First-principles data

At the DFT-PBE level, AlMn2B2 MAB phase (-2.4% uniaxial deformation along [100]) shows a lattice constant a of 2.822 Å, a lattice constant b of 11.22 Å, a lattice constant c of 2.845 Å, a density of 5.842 g/cm³, a mean distance to the nearest neighbour of 1.997 Å and a shortest distance from B to its first shell of neighbours of 1.733 Å. When AlMn2B2 (Cmmm) is measured, a = 2.92, b = 11.08, c = 2.89 Å (diffraction, on the paper's own axes).
At the DFT-PBEsol level, FeCo (Cm, #8) (+1.6% uniaxial deformation along [100]) shows a lattice constant a of 8.993 Å, a lattice constant b of 2.768 Å, a lattice constant c of 5.567 Å, a density of 8.694 g/cm³, a mean distance to the nearest neighbour of 2.409 Å and a shortest distance from Fe to its first shell of neighbours of 2.404 Å. Experiment gives unstrained FeCo (phase not stated) a density of 8031 kg/m³.
At the PBE+U level, Gd3Ag4Pb4 (C2/m) shows a lattice constant a of 17.33 Å, a lattice constant b of 4.688 Å, a lattice constant c of 7.516 Å and a β of the conventional cell of 113.2 °.
At the PBE+D3(BJ) level, ReMoS3Se (P3m1, #156) (under biaxial strain of +0.5% in the (0001) plane) shows a lattice constant a of 3.151 Å, a lattice constant c of 12.30 Å, a density of 7.183 g/cm³, a mean distance to the nearest neighbour of 2.418 Å, a shortest distance from Mo to its first shell of neighbours of 2.401 Å and a longest distance from Mo to its first shell of neighbours of 2.403 Å.
According to PBE+D3(BJ), In2SeS (P-6m2) (P-6m2 order with 33% unlike pairs) has a lattice constant a of 3.956 Å, a lattice constant c of 16.48 Å, a density of 5.067 g/cm³ and a mean distance to the nearest neighbour of 2.598 Å.
According to PBE+D3(BJ), Mo3ReS8 (P-6m2) (-1.5% biaxial strain in the (0001) plane) has a lattice constant a of 3.100 Å, a lattice constant c of 24.22 Å, a density of 6.018 g/cm³, a mean distance to the nearest neighbour of 2.392 Å, a shortest distance from Mo to its first shell of neighbours of 2.389 Å and a longest distance from Mo to its first shell of neighbours of 2.391 Å.
At the DFT-PBE level, GaInO3 (R32, #155) (under biaxial strain of +1.2% in the (0001) plane) shows a lattice constant a of 5.409 Å, a lattice constant c of 13.98 Å, a density of 6.541 g/cm³, a mean distance to the nearest neighbour of 2.069 Å, a shortest distance from O to its first shell of neighbours of 2.020 Å and a longest distance from O to its first shell of neighbours of 2.128 Å.
According to PBE+U, Ag2PtV3O8 (Cmc21) has a lattice constant a of 6.143 Å, a lattice constant b of 10.87 Å and a lattice constant c of 10.05 Å.
According to DFT-PBEsol, La2FeTiS6 (Fm-3m) (at 6 GPa) has a lattice constant a of 8.929 Å, a density of 5.354 g/cm³, a mean distance to the nearest neighbour of 2.377 Å, a shortest distance from La to its first shell of neighbours of 3.158 Å, a longest distance from La to its first shell of neighbours of 3.158 Å and a change in volume of -4.933 %.
According to DFT-PBE, HfGeO4 (P-4m2, #115) (under an applied pressure of 3 GPa) has a lattice constant a of 3.440 Å, a lattice constant c of 5.391 Å, a density of 8.202 g/cm³, a mean distance to the nearest neighbour of 1.950 Å and a mean distance from the Ge site to its 4 nearest neighbours of 1.924 Å.
According to DFT-r2SCAN, BaSn2PAs (P4mm) (at 6 GPa) has a lattice constant a of 4.966 Å, a lattice constant c of 6.052 Å, a density of 5.348 g/cm³, a mean distance to the nearest neighbour of 2.679 Å, a shortest distance from Ba to its first shell of neighbours of 2.907 Å and a longest distance from Ba to its first shell of neighbours of 3.145 Å.
At the DFT-r2SCAN level, SnSi5C6 (C2) (at 5 GPa) shows a lattice constant a of 9.896 Å, a lattice constant b of 4.437 Å, a lattice constant c of 6.267 Å, a density of 4.210 g/cm³, a mean distance to the nearest neighbour of 1.890 Å and a shortest distance from Sn to its first shell of neighbours of 2.097 Å.